PBEsol run on FeB (iron boride) (space group Pnma) finished: density of electronic states g(E) within roughly 0.4 eV on either side of the Fermi level = 0.781 states/eV per atom, spin polarization near E_F = -65.50 %, highest spin magnetic moment among all atomic sites = 1.131 Bohr magnetons [experimental value: ordered moment 1.1 μB (for Fe, 4 K, magnetisation)]
r2SCAN+rVV10 run on NbWSe4 (niobium tungsten selenide) (space group P-6m2) finished: density of electronic states g(E) within roughly 0.4 eV on either side of the Fermi level = 0.375 states/eV per atom